DFT (PBEsol) gives Cd3MgSe3Te [P3m1] a formation energy of -0.63 eV atom⁻¹. r2SCAN+D3(BJ) gives beta-GaS [P63/mmc] (+3% biaxial strain in the (0001) plane, other dimensions held) a lowest optical phonon frequency at Γ (imaginary shown as negative) of 20.21 cm^-1. DFT (PBE) gives a free-standing 2D crystal of MoSTe (uniaxially strained by +2% along a shortest lattice vector, transverse dimensions unchanged) (remark: doubtful) a hole effective mass (harmonic mean over directions) of 3.049 mₑ. AM05 predicts that PdPbO2 [Imma] has an electronic DOS in a window of about ±0.4 eV centered on the Fermi energy of 0.124 states/eV per atom. WC gives Cd2Zn3S5 [R3m] a hole effective mass (harmonic mean over directions) of 0.439 mₑ. DFT (PBE) predicts that TaNi2 [I4/mmm] has a mean atomic volume of 13.3 Å³/atom. Measurements on it find a volume of 13.11 Å³/atom (diffraction). DFT (PBEsol) gives Ga4AlAs5 [I-4] a B0 of 70 GPa. DFT (PBE) predicts that CoScSi [Pnma] has an electronic DOS in a window of about ±0.4 eV centered on the Fermi energy of 0.593 states/eV per atom. DFT-LDA predicts that InGaSb2 [F-43m] has a formation energy of -0.11 eV atom⁻¹. DFT (PBE) predicts that perovskite PdCaH3 [Pm-3m] has a formation energy of -0.59 eV atom⁻¹. WC gives LuVGe4 [F222] an electronic DOS in a window of about ±0.2 eV centered on the Fermi energy of 0.445 states/eV per atom. DFT-LDA predicts that RbTaO3 [Amm2] has a mean atomic volume of 12.7 Å³/atom. As measured, RbTaO3 (C2/m) has a volume of 16.53 Å³/atom (diffraction).